Li2AuTl (F-43m): theory against experiment

Volume: calculated: PW91 18.49 Å³/atom; DFT (PBE) 18.34 Å³/atom; SCAN 17.16 Å³/atom; DFT (PBEsol) 17.42 Å³/atom; PET-OMAD-S (machine-learned potential) 17.42 Å³/atom; r2SCAN meta-GGA 17.84 Å³/atom | expt.: 17.56 Å³/atom (diffraction)
Lattice constant a: calculated: DFT (PBEsol) 6.533 Å | expt.: 6.549 Å (diffraction)